DFT results

ZrTa in No. 129 / hybrid DFT (HSE06) / atomic volume 20.6 A^3/atom
Cu4Hg2SiGeS8 in Pm / HISS / atomic volume 19.6 A^3/atom
ScInS2 in R-3m / TM / atomic volume 22.0 A^3/atom
ScNi4In in F-43m / N12 / atomic volume 13.2 A^3/atom
ordered Si0.5Ge0.5 in No. 156, under an applied pressure of 1.5 GPa / DFT (LDA) / atomic volume 20.2 A^3/atom
CuSnF6 in P-1 / CHGNet 0.3.0 (machine-learned potential) / atomic volume 14.1 A^3/atom [experimental value: volume = 13.44 Å³/atom (diffraction)]
CuZn3Te4 in No. 215, -1% biaxial strain parallel to (110) / DFT (LDA) / atomic volume 26.2 A^3/atom
Cu2Zn3 in No. 164 / DFT-PBEsol / atomic volume 14.0 A^3/atom
In4NAs3 in No. 156, under an applied pressure of 4.5 GPa / r²SCAN+SOC / atomic volume 23.5 A^3/atom
Ba4SiGeTe8 in Pm / SCAN+rVV10 / atomic volume 37.7 A^3/atom
Y2PtCu in Fm-3m / PET-OMAD-S (machine-learned potential) / atomic volume 20.2 A^3/atom
Hf3TaO in Pm-3m / WC / atomic volume 17.2 A^3/atom